tetragonal Ga₂Hf (No. 141) by r²SCAN => mean atomic volume 17.1 Å³ per atom [measured: volume 17.36 Å³/atom (diffraction)]
triclinic SnIn₁₄MgO₂₄ (No. 2) by r²SCAN => calculated energy gap 1.73 eV
monoclinic Sn₂Fe₃Ni₃Li₄O₁₆ (No. 8) by r²SCAN+U => magnetization M 0.43 μ_B/atom
trigonal GeSiO₄ (No. 152) by r²SCAN => calculated direct band gap 5.26 eV